Calculated properties

CuBr (Pa-3) by GGA-PBEsol → ΔHf -0.30 eV/atom; vs expt.: CuBr (zincblende, F-43m): formation enthalpy = -105 kJ/mol (298 K)
PbSiP2 (P3m1), at 8 GPa by LDA → V/N 21.0 Å3/atom
ZrN (P6_3/mmc) by GGA-PBEsol → V/N 11.8 Å3/atom; vs expt.: ZrN (Fm-3m): volume = 11.99 Å³/atom (diffraction)
ordered Mg0.5Zn0.5O (P3m1) by PET-OMat-S (machine-learned potential) (remark: without LO-TO splitting) → highest optical phonon frequency at Γ 516 1/cm